| Formula | Symmetry | System | Theory | Remark | Result | experiment |
|---|---|---|---|---|---|---|
| tetragonal Ni<sub>3</sub>Pt | I4/mmm | - | PET-OMat-S (machine-learned potential) | - | bulk modulus 207 GPa | - |
| orthorhombic SO<sub>2</sub> | Aea2 | +1% [010] uniaxial strain | G0W0+BSE | - | binding energy of the lowest direct exciton 4.121 eV; energy of the lowest bright exciton 3.516 eV; refractive index at 589 nm with excitons 1.513 | SO2 (Aea2): refractive index = 1.48 (film, at 670 nm, 85 K, two-angle laser interferometry) |
| orthorhombic Sc<sub>4</sub>CSeS<sub>2</sub> | Cmme | - | PET-OMAD-S (machine-learned potential) | - | transverse speed of sound in a polycrystal 3.983 km/s; elastic Debye temperature 514.3 K | - |
| orthorhombic MoNb<sub>2</sub>Hf | Immm | - | MACE-MPA-0 (machine-learned potential) | - | bulk modulus 176 GPa | - |
| rhombohedral Ni<sub>3</sub>VTi<sub>2</sub> | R-3m | - | DFT (PBEsol) | - | energy of formation -0.31 eV/atom | - |
| trigonal Ag<sub>3</sub>NiCo<sub>2</sub> | P3m1 | - | DFT (PBEsol) | - | volume 13.7 Å³/atom | - |
| orthorhombic Mg<sub>14</sub>Si<sub>5</sub>O<sub>24</sub> | Pbam | -1% equibiaxial strain in (001) | AM05 | - | energy relative to the unstrained cell 2.014 meV/atom; mean in-plane stress, positive in tension -3.290 GPa | - |
| MoW2C | Cmcm | - | PET-OMat-S (machine-learned potential) | - | lowest optical phonon at the zone centre (negative if imaginary) 81.33 cm⁻¹ | - |
| tetragonal Li<sub>5</sub>HCl<sub>4</sub> | I4/mmm | - | PET-MAD-S 1.6 (machine-learned potential) | - | energy of formation -1.71 eV/atom | - |
| tetragonal InPt<sub>2</sub>U | I4/mmm | +2% equibiaxial strain in (001) | rev-vdW-DF2 | - | density of states within about 0.4 eV of the Fermi level 1.596 states/eV per atom; largest spin moment on one atom 1.580 μB | - |
| monoclinic MnBr<sub>2</sub> | C2/m | - | r²SCAN+D3(BJ) | - | density 4.475 g/cm³; mean distance to the nearest neighbour 2.679 Å; lattice constant a 6.645 Å; lattice constant b 3.836 Å; lattice constant c 6.253 Å; β of the conventional cell 90.15 ° | MnBr2 (P-3m1): density = 4.385 g/cm³ (298 K, specific gravity 25/4 C) |
| cubic ordered PbZr<sub>0.5</sub>Ti<sub>0.5</sub>O<sub>3</sub> | Fm-3m | - | MACE-MPA-0+D3(BJ) (machine-learned potential) | without LO-TO splitting | top optical phonon 803 cm-1 | - |
| rock-salt KBr | - | -1.5% [111] uniaxial strain | DFT (PBEsol) | - | lattice constant a 6.547 Å; density 2.817 g/cm³; mean distance to the nearest neighbour 3.274 Å; shortest distance from Br to its first shell of neighbours 3.274 Å; longest distance from Br to its first shell of neighbours 3.274 Å; mean transverse strain 0.540 % | unstrained KBr (NaCl type, Fm-3m): a = 6.6 Å (298 K); unstrained KBr (rocksalt, Fm-3m): density = 2.75 g/cm³ |
| tetragonal Co<sub>4</sub>Y<sub>2</sub>Si<sub>3</sub>P | P4mm | opposite spins on successive (100) layers | DFT (PBEsol) | - | density 6.299 g/cm³; mean distance to the nearest neighbour 2.379 Å | - |
| 4H-SiC | P63mc | +3% shear strain between [1-100] and [11-20] | DFT (r2SCAN) | - | hole mass (harmonic mean over directions) 0.663 m_e; energy relative to the unstrained cell 6.075 meV/atom; shear stress 6.283 GPa | unstrained SiC (4H, P63mc): hole mass = 1 m_e (300 K) |
| monoclinic P<sub>2</sub>S<sub>3</sub> | P2<sub>1</sub>/c | keeping the As<sub>2</sub>S<sub>3</sub> lattice | TASK | - | calculated smallest direct gap 2.827 eV | - |